First-principles data

When Al$_{4}$As$_{3}$Sb [P3m1] is calculated with PET-OMAD-S (machine-learned potential) (remark: without LO-TO splitting), the highest-frequency Γ mode without LO–TO splitting is 358 cm-1.
When diamond (carbon) is calculated with PET-OMAD-S (machine-learned potential) (remark: without LO-TO splitting), the highest-frequency Γ mode without LO–TO splitting is 1272 cm-1. Measurements on it find a highest zone-centre phonon of 1332 cm⁻¹ (diamond, single crystal, T2g, Raman).
When Pt$_{2}$SnY [Fm-3m] is calculated with PET-OMAD-S (machine-learned potential) (remark: without LO-TO splitting), the highest-frequency Γ mode without LO–TO splitting is 174 cm-1.
We ran PET-OMAD-S (machine-learned potential) on Rb2PtC2 [P-3m1] (on the lattice of Cs2PtC2) (remark: without LO-TO splitting) and found that its highest-frequency Γ mode without LO–TO splitting is 1771 cm-1. Experiment gives unstrained Rb2PtC2 (P-3m1) a highest zone-centre phonon of 1833 cm⁻¹ (powder, Raman).
When antifluorite lithium selenide [Fm-3m] (+2% biaxial strain in the (111) plane) is calculated with PBEsol (remark: without LO-TO splitting), the highest-frequency Γ mode without LO–TO splitting is 345 cm-1.
We ran LDA on CaFSbZn [P4/nmm] (remark: without LO-TO splitting) and found that its highest-frequency Γ mode without LO–TO splitting is 285 cm-1.
When Mo2RuCu [P4mm] is calculated with PBEsol (remark: without LO-TO splitting), the highest-frequency Γ mode without LO–TO splitting is 232 cm-1.
We ran PBE on rock salt rubidium hydride (remark: without LO-TO splitting) and found that its highest-frequency Γ mode without LO–TO splitting is 394 cm-1.
We ran PBEsol on BaCu$_{2}$S$_{2}$ [I4/mmm] (remark: without LO-TO splitting) and found that its highest-frequency Γ mode without LO–TO splitting is 302 cm-1.
We ran PBEsol on α-titanium [P6$_{3}$/mmc] (at 6 GPa) (remark: without LO-TO splitting) and found that its highest-frequency Γ mode without LO–TO splitting is 222 cm-1.
We ran PBEsol on rubidium chloride (RbCl) [Pm-3m] (remark: without LO-TO splitting) and found that its highest-frequency Γ mode without LO–TO splitting is 102 cm-1. As measured, RbCl (Fm-3m) has a highest zone-centre phonon of 118 cm⁻¹ (film, far-infrared transmission).
We ran PET-MAD-S 1.6 (machine-learned potential) on NbTa3 [P4/mmm] (remark: without LO-TO splitting) and found that its highest-frequency Γ mode without LO–TO splitting is 176 cm-1.
When δ-hafnium nitride (+3% biaxial strain in the (001) plane, other dimensions held) is calculated with SevenNet-0 (machine-learned potential) (remark: without LO-TO splitting), the highest-frequency Γ mode without LO–TO splitting is 339 cm-1.
We ran MACE-MPA-0 (machine-learned potential) on AgAl$_{2}$Ti [P4/mmm] (remark: without LO-TO splitting) and found that its highest-frequency Γ mode without LO–TO splitting is 304 cm-1.
We ran PBEsol on hexagonal La2O3 [P-3m1] (at 6 GPa) (remark: without LO-TO splitting) and found that its highest-frequency Γ mode without LO–TO splitting is 456 cm-1. In the lab, La2O3 (P-3m1) at ambient pressure shows a highest zone-centre phonon of 408 cm⁻¹ (single crystal, Raman spectroscopy).
We ran PET-OMAD-S (machine-learned potential) on In$_{4}$P$_{3}$Sb [I-42m] (remark: without LO-TO splitting) and found that its highest-frequency Γ mode without LO–TO splitting is 319 cm-1.
We ran PET-OMat-S (machine-learned potential) on NbWSi4 [Cmmm] (remark: without LO-TO splitting) and found that its highest-frequency Γ mode without LO–TO splitting is 384 cm-1.
We ran LDA on ReSi [P213] (remark: without LO-TO splitting) and found that its highest-frequency Γ mode without LO–TO splitting is 454 cm-1.
We ran PET-OMAD-S (machine-learned potential) on CdSeTeZn [Pmm2] (remark: without LO-TO splitting) and found that its highest-frequency Γ mode without LO–TO splitting is 186 cm-1.
When K$_{2}$Pt [Fm-3m] is calculated with PET-OMAD-S (machine-learned potential) (remark: without LO-TO splitting), the highest-frequency Γ mode without LO–TO splitting is 118 cm-1.
When rock salt yttrium monosulfide is calculated with LDA (remark: without LO-TO splitting), the highest-frequency Γ mode without LO–TO splitting is 309 cm-1.
We ran PET-OMAD-S (machine-learned potential) on C$_{2}$K$_{2}$Pt [P-3m1] (remark: without LO-TO splitting) and found that its highest-frequency Γ mode without LO–TO splitting is 1790 cm-1. Measurements on C2K2Pt (P-3m1) find a highest zone-centre phonon of 1840 cm⁻¹ (powder, Raman).
When RhPtAl2 [P4/mmm] is calculated with PET-OMAD-S (machine-learned potential) (remark: without LO-TO splitting), the highest-frequency Γ mode without LO–TO splitting is 384 cm-1.
When fluorite-type PtAl2 [Fm-3m] is calculated with r²SCAN (remark: without LO-TO splitting), the highest-frequency Γ mode without LO–TO splitting is 297 cm-1.